First-principles data

## In3P2Sb (P3m1, no. 156)
PBEsol results
remark: without LO-TO splitting
highest optical phonon frequency at Γ: 311 cm⁻¹
experimental value: In3P2Sb (alloy, F-43m): highest zone-centre phonon = 295 cm⁻¹ (film, room-temperature Raman scattering)

## Cd3Be2S3Te2 (R3m, no. 160)
r²SCAN results
remark: without LO-TO splitting
highest optical phonon frequency at Γ: 583 cm⁻¹

## Sc2Ba2P2O (I4/mmm, no. 139)
SevenNet-l3i5 (machine-learned potential) results
remark: without LO-TO splitting
highest optical phonon frequency at Γ: 425 cm⁻¹

## CsK3AuCl3 (Pm-3m), +3% biaxial strain in the (111) plane
r²SCAN results
remark: without LO-TO splitting
highest optical phonon frequency at Γ: 155 cm⁻¹

## In2CO (I-42d, no. 122)
PBEsol results
remark: without LO-TO splitting
highest optical phonon frequency at Γ: 641 cm⁻¹

## strontium hafnium copper arsenide (SrHfCuAs2) (I-4m2, no. 119)
r²SCAN results
remark: without LO-TO splitting
highest optical phonon frequency at Γ: 227 cm⁻¹

## NbSe2IBr (P-1, no. 2)
rVV10 results
remark: without LO-TO splitting
highest optical phonon frequency at Γ: 316 cm⁻¹

## Li-Rh-Sn compound LiRh2Sn (Fm-3m, no. 225)
PET-OMat-S (machine-learned potential) results
remark: without LO-TO splitting
highest optical phonon frequency at Γ: 381 cm⁻¹

## PbSnCd2PAs3 (P1, no. 1)
r²SCAN results
remark: without LO-TO splitting
highest optical phonon frequency at Γ: 309 cm⁻¹

## Cd4HgSSe4 (Imm2, no. 44)
PET-OMAD-S (machine-learned potential) results
remark: without LO-TO splitting
highest optical phonon frequency at Γ: 252 cm⁻¹

## GeSi5C6 (P3m1, no. 156)
PBEsol results
remark: without LO-TO splitting
highest optical phonon frequency at Γ: 922 cm⁻¹

## Cu3SbTe4 (I-42m, no. 121)
PBEsol results
remark: without LO-TO splitting
highest optical phonon frequency at Γ: 187 cm⁻¹

## BaHOBr (P63mc)
PET-OMAD-S (machine-learned potential) results
remark: without LO-TO splitting
highest optical phonon frequency at Γ: 3611 cm⁻¹

## Mo-Ru compound MoRu (P-6m2, no. 187)
HSE06 results
remark: without LO-TO splitting
highest optical phonon frequency at Γ: 142 cm⁻¹

## Au-Zn compound AuZn3 (Pm-3m, no. 221)
PBEsol results
remark: without LO-TO splitting
highest optical phonon frequency at Γ: 180 cm⁻¹

## rubidium dibromoiodide (R-3m, no. 166)
r²SCAN results
remark: without LO-TO splitting
highest optical phonon frequency at Γ: 161 cm⁻¹

## Sn6STe5 (P-3m1, no. 164), under 1 GPa pressure
PBEsol results
remark: without LO-TO splitting
highest optical phonon frequency at Γ: 188 cm⁻¹

## beryllium sulphide (P4_2/mnm, no. 136), (001) plane strained biaxially by +4.5%
r²SCAN results
remark: without LO-TO splitting
highest optical phonon frequency at Γ: 594 cm⁻¹

## Mn-Pd compound MnPd3 (Pm-3m, no. 221), using the MnNi3 cell parameters
PET-OMat-S (machine-learned potential) results
remark: without LO-TO splitting
highest optical phonon frequency at Γ: 368 cm⁻¹

## Ba-Pd-Ga compound Ba2Pd3Ga (Pmm2, no. 25), using the Ba2Au3Ga cell parameters
HSE06 results
remark: without LO-TO splitting
highest optical phonon frequency at Γ: 168 cm⁻¹

## Ba-Mg-Au compound BaMgAu2 (R-3m, no. 166)
AM05 results
remark: without LO-TO splitting
highest optical phonon frequency at Γ: 267 cm⁻¹

## Ba-Au-In-Sn compound BaAu2InSn (I-4m2, no. 119)
PET-MAD-S 1.6 (machine-learned potential) results
remark: without LO-TO splitting
highest optical phonon frequency at Γ: 130 cm⁻¹

## indium gallium yttrium nitride (InGaY2N4) (R3m, no. 160)
r²SCAN results
remark: without LO-TO splitting
highest optical phonon frequency at Γ: 661 cm⁻¹

## In3AlSb4 (I-42m)
PET-OMAD-S (machine-learned potential) results
remark: without LO-TO splitting
highest optical phonon frequency at Γ: 294 cm⁻¹